First-principles data

crystal & space group & theory & volume per atom [Å³/atom] & measured \\
\hline
V2Ru3 & I4/mmm & r2SCAN & 13.6 & - \\
YCaSb & #139 & r2SCAN+rVV10 & 28.6 & - \\
C4H4N6O2 & #14 & r2SCAN+rVV10 & 9.0 & volume 10.56 Å³/atom (170 K, diffraction) \\
AuCoCs2I6 & #69 & r2SCAN+U+rVV10 & 39.1 & - \\
ZrPbBa2O6 & #225 & r2SCAN & 15.3 & - \\
Bi2PbTe2Se2 & #166 & r2SCAN+rVV10 & 31.9 & - \\
Bi2Ga2In7 & #12 & r2SCAN & 26.4 & - \\
Pt6BaB4 & #164 & r2SCAN & 16.0 & - \\
AuV3C2 & #194 & r2SCAN & 11.3 & - \\
IrZrSc2 & #62 & r2SCAN & 21.7 & - \\
C11H13NO4 & P-1 & r2SCAN+rVV10 & 8.6 & - \\
Ni2Co7Fe & #2 & r2SCAN & 10.8 & - \\
Pt4IrRh5 & #123 & r2SCAN & 14.4 & - \\
SrZnSn2 & P21/m & r2SCAN & 27.3 & - \\
TlH2F3 & #15 & r2SCAN & 12.9 & - \\
BaAg8Te6 & R-3 & r2SCAN+rVV10 & 28.1 & - \\